Computed values

Pt2CoNiSi4 (Pm)
functional: DFT-PBE
DOS near EF (about ±0.2 eV): 0.289 states/eV per atom

PbAlGeH (P3m1, #156), -1.5% [0001] uniaxial strain
functional: LDA (VWN)
remark: doubtful
DOS near EF (about ±0.2 eV): 0.116 states/eV per atom

Cs3Bi2 (C2/c, #15)
functional: DFT-PBEsol
DOS near EF (about ±0.2 eV): 1.167 states/eV per atom

Ni2Ag3 (P-3m1, #164)
functional: DFT-PBEsol
remark: doubtful
DOS near EF (about ±0.2 eV): 0.966 states/eV per atom
spin polarization P close to the Fermi level: -37.02 %

Nd2CoO4 (I4/mmm)
functional: DFT-PBE
remark: doubtful
DOS near EF (about ±0.2 eV): 0.776 states/eV per atom
spin polarization P close to the Fermi level: 2.54 %

MoP (P63/mmc, #194)
functional: rev-vdW-DF2
DOS near EF (about ±0.2 eV): 0.428 states/eV per atom
Fermi-surface average of vF: 5.990 10⁵ m/s

TiTaTe4 (P-3m1)
functional: r²SCAN+rVV10
DOS near EF (about ±0.2 eV): 0.552 states/eV per atom

rock-salt YTe
functional: DFT-PBEsol
DOS near EF (about ±0.2 eV): 0.540 states/eV per atom
Fermi-surface average of vF: 8.349 10⁵ m/s

AgCuAl (Imm2), at 3 GPa
functional: SCAN
DOS near EF (about ±0.2 eV): 0.211 states/eV per atom
Fermi-surface average of vF: 11.45 10⁵ m/s

TaWMo2As4 (P-6m2)
functional: DFT-PBEsol
DOS near EF (about ±0.2 eV): 1.033 states/eV per atom

Ti2AlCu (P4/mmm, #123), lattice fixed to that of Ti2CoCu
functional: DFT-PBEsol
DOS near EF (about ±0.2 eV): 0.909 states/eV per atom
Fermi-surface average of vF: 2.046 10⁵ m/s

ordered Si0.5Ge0.5 (P63/mmc, #194)
functional: GFN1-xTB (tight binding)
DOS near EF (about ±0.2 eV): 0.494 states/eV per atom
Fermi-surface average of vF: 6.309 10⁵ m/s
energy per atom referenced to the Imm2 structure: 379.8 meV atom⁻¹

Co4InBi (P-6m2, #187), under 3 GPa
functional: DFT-PBEsol
DOS near EF (about ±0.2 eV): 1.688 states/eV per atom
spin polarization P close to the Fermi level: -58.62 %
largest local magnetic moment (spin contribution): 1.204 μB

CSi3 (P3m1, #156), -0.5% [0001] uniaxial strain
functional: DFT-PBE
DOS near EF (about ±0.2 eV): 0.213 states/eV per atom
Fermi-surface average of vF: 4.825 10⁵ m/s
strain energy: 0.293 meV atom⁻¹
longitudinal stress in uniaxial tension (+) or compression (−): -1.402 GPa

TcN (Fm-3m)
functional: DFT-PBE
DOS near EF (about ±0.2 eV): 1.056 states/eV per atom
Fermi-surface average of vF: 4.039 10⁵ m/s
energy per atom referenced to the NiAs-type structure: 419.5 meV atom⁻¹

YRe2SiC (Cmcm), +0.5% uniaxial strain along [001]
functional: DFT-PBEsol
DOS near EF (about ±0.2 eV): 0.450 states/eV per atom
strain energy: 0.272 meV atom⁻¹
longitudinal stress in uniaxial tension (+) or compression (−): 1.196 GPa

Co (Fm-3m)
functional: DFT-r2SCAN
DOS near EF (about ±0.2 eV): 0.647 states/eV per atom
Fermi-surface average of vF: 5.390 10⁵ m/s
spin polarization P close to the Fermi level: -60.84 %
largest local magnetic moment (spin contribution): 1.874 μB
experiment: Co (cubic close-packed (fcc), nanocrystalline, Fm-3m): ordered moment = 1.8 μB (film, 21.6 nm, for Co, 300 K, SQUID magnetometry)

Ni6InBi (Pmm2, #25)
functional: DFT (LDA)
remark: doubtful
DOS near EF (about ±0.2 eV): 0.720 states/eV per atom

Hf3Mo3Sn2 (R32, #155)
functional: DFT-PBEsol
DOS near EF (about ±0.2 eV): 0.981 states/eV per atom

PtSi (F-43m, #216)
functional: DFT-r2SCAN
DOS near EF (about ±0.2 eV): 0.387 states/eV per atom
Fermi-surface average of vF: 9.994 10⁵ m/s
Voigt–Reuss–Hill shear modulus: 2.93 GPa
isotropic Young's modulus in the Voigt–Reuss–Hill (VRH) scheme: 8.72 GPa
energy per atom referenced to the Pnma structure: 265.1 meV atom⁻¹

Hg4As (R-3m, #166)
functional: DFT-PBE
DOS near EF (about ±0.2 eV): 0.503 states/eV per atom

ε-Cu3Sn (Pmmn), -1.5% biaxial strain in the (001) plane
functional: RPBE
DOS near EF (about ±0.2 eV): 0.254 states/eV per atom

In2NP (P-3m1)
functional: DFT (LDA)
DOS near EF (about ±0.2 eV): 0.410 states/eV per atom
Fermi-surface average of vF: 6.697 10⁵ m/s

TiOF (R-3m, #166), +1% (0001) biaxial strain
functional: SCAN
DOS near EF (about ±0.2 eV): 0.612 states/eV per atom
spin polarization P close to the Fermi level: 100 %
largest local magnetic moment (spin contribution): 0.955 μB

Zr3CN2 (Immm, #71), +1.2% shear, axes [001] and [010]
functional: DFT-PBEsol
DOS near EF (about ±0.2 eV): 0.286 states/eV per atom
strain energy: 0.821 meV atom⁻¹
shear stress: 1.796 GPa

Ba2NbPbO6 (P4/mmm, #123)
functional: DFT-PBEsol
DOS near EF (about ±0.2 eV): 0.087 states/eV per atom

PtPdSi2 (Pmn21, #31)
functional: DFT-PBE
DOS near EF (about ±0.2 eV): 0.254 states/eV per atom

L12 Pt3Zn (Pm-3m)
functional: DFT-r2SCAN
DOS near EF (about ±0.2 eV): 0.840 states/eV per atom
Fermi-surface average of vF: 4.606 10⁵ m/s

anatase VO2 (I41/amd), on the lattice of TiO2
functional: DFT-PBE
DOS near EF (about ±0.2 eV): 0.740 states/eV per atom
spin polarization P close to the Fermi level: 100 %
largest local magnetic moment (spin contribution): 0.915 μB

Hf2Zr3N5 (R-3m)
functional: DFT-r2SCAN
DOS near EF (about ±0.2 eV): 0.311 states/eV per atom

MnNiP (P-62m, #189), -0.8% (0001) biaxial strain
functional: DFT-PBE
DOS near EF (about ±0.2 eV): 0.596 states/eV per atom
spin polarization P close to the Fermi level: -54.25 %
largest local magnetic moment (spin contribution): 2.292 μB
strain energy: 1.259 meV atom⁻¹
average of the two in-plane principal stresses (tension taken as positive): -2.494 GPa

SrMn2Sb2 (P-3m1, #164)
functional: DFT-r2SCAN
remark: not the ground state
DOS near EF (about ±0.2 eV): 0.567 states/eV per atom
spin polarization P close to the Fermi level: -21.45 %
largest local magnetic moment (spin contribution): 4.023 μB